DFT results

YFe3 in R-3m by r2SCAN => enthalpy of formation 0.01 eV/atom
Sc2HfS5 in C2/m by r2SCAN+rVV10 => enthalpy of formation -2.04 eV/atom
tetragonal PbTiO3 by HSE06 => enthalpy of formation -2.38 eV/atom [observed: formation enthalpy = -1191 kJ/mol (single crystal, 298 K, Knudsen effusion mass spectrometry with DSC heat capacities)]
NaCa2N in P-3m1, no. 164 by r2SCAN+rVV10 => enthalpy of formation -0.69 eV/atom
La8Pt3Te5 in R-3m, no. 166 by r2SCAN => enthalpy of formation -1.61 eV/atom
NiPd3 in I4/mmm, no. 139 by r2SCAN => enthalpy of formation 0.02 eV/atom
TiTa5C6 in C2/m, no. 12 by r2SCAN => enthalpy of formation -0.77 eV/atom
Os2AgB3 in P-3m1, no. 164 by r2SCAN+rVV10 => enthalpy of formation -0.18 eV/atom
half-Heusler ScNiSb by r2SCAN => enthalpy of formation -0.99 eV/atom
Mg3ZrNi8Ga3Ge in Pm-3m, no. 221 by r2SCAN => enthalpy of formation -0.34 eV/atom
YB2C2 in Pbam, no. 55 by r2SCAN => enthalpy of formation -0.50 eV/atom
Y2MoO6 in Ccce, no. 68 by HSE06 => enthalpy of formation -3.00 eV/atom